Calculated properties

With PET-MAD-S 1.6 (machine-learned potential), we obtain for rhombohedral Mg4ZnS5 (#166) a bulk modulus of 84 GPa.
Calculations on FeSi-type MnSi with MACE-MPA-0 (machine-learned potential) yield a bulk modulus of 168 GPa. Experiment gives MnSi (P213) a bulk modulus of 164 GPa.
With PBEsol, we obtain for tetragonal CaLaNi4As4 (#123) a bulk modulus of 109 GPa.
With PBEsol, we obtain for cubic Zr6InBi (#200) a bulk modulus of 106 GPa.
Calculations on rhombohedral Lu2TeS (#166) with r2SCAN yield a bulk modulus of 85 GPa.
With r2SCAN, we obtain for rhombohedral CuInSTe (#160) a bulk modulus of 58 GPa.
Calculations on delafossite AgScO2 (R-3m) with PBEsol yield a bulk modulus of 137 GPa.
With MACE-MPA-0 (machine-learned potential), we obtain for orthorhombic Sr2AuSn (#38) (lattice fixed to that of Sr2AuAl) a bulk modulus of 40 GPa.